Simulation summary

## BaRhCu2 intermetallic (R-3m, no. 166)
HSE06 results
DOS near E_F (about ±0.2 eV): 0.370 states/eV per atom
Fermi velocity averaged over the Fermi surface: 6.458 10⁵ m/s

## triclinic bismuth niobate, gold substituting for niobium (Au(Nb)) (site 1 of 2), substituted fraction x = 1/4
HSE06 results
remark: doubtful
calculated largest E_g near the Fermi energy: 1.988 eV
observed: BiNbO4 (P-1): optical gap 3.36 eV (at an unstated temperature, by diffuse reflectance, on a polycrystal)

## tantalum gallium aluminum carbide (Ta4GaAlC2) (P-6m2, no. 187), phosphorus substituting for carbon (P(C)), substituted fraction x = 1/8
HSE06 results
remark: doubtful: it includes the strain energy of another functional's geometry
substitution energy E_sub: 2.5 eV

## calcium rhodium silicide (CaRhSi) (P4/nmm, no. 129), (100) surface, d_slab = 10.2 Å
PET-OMAD-S (machine-learned potential) results
specific surface energy: 1.2 J m⁻²

## calcium bismuth oxide (CaBiO3) (R3, no. 146)
MACE-MPA-0+D3(BJ) (machine-learned potential) results
bulk elastic modulus: 100 GPa

## Y3Pd2Zn (P-3m1), (10-10) surface, 4.3 Å film
AM05 results
remark: doubtful: it includes the strain energy of another functional's geometry
specific surface energy: 1.4 J m⁻²

## niobium chromium gallium carbide (NbCrGaC) (P63mc, no. 186), (11-20) surface, d_slab = 6.0 Å
r2SCAN results
DOS near E_F (about ±0.2 eV): 0.638 states/eV per atom

## ordered Mg0.75Hg0.25S (Cmmm, no. 65), neutral missing magnesium atom (v(Mg)) (site 2 of 2), 32-atom simulation cell, with respect to the elemental phases
MS0 results
remark: doubtful: it includes the strain energy of another functional's geometry
formation energy E_f: 4.4 eV

## NiZn2Li3Na3O6 (P31m, no. 157)
PBEsol results
ΔH_f: -1.4 eV/atom

## Ta2IrAl3 intermetallic (P63/mmc, no. 194), (10-10) surface, d_slab = 13.3 Å
PBEsol results
DOS near E_F (about ±0.2 eV): 0.490 states/eV per atom

## zirconium tin sulfide (ZrSnS4) (Pmn21, no. 31), bismuth substituting for tin (Bi(Sn)), substituted fraction x = 1/4
SevenNet-0 (machine-learned potential) results
remark: doubtful: it includes the strain energy of another functional's geometry
substitution energy E_sub: 0.9 eV

## LuCuIn intermetallic (P31m, no. 157), scandium substituting for lutetium (Sc(Lu)), substituted fraction x = 1/9
r2SCAN results
unit-cell edge length a: 7.382 angstrom
cell length c: 3.746 angstrom
doped-site bond distance d_avg, averaged over the 11 nearest neighbours: 3.040 angstrom
relative change in volume per atom: -0.780 %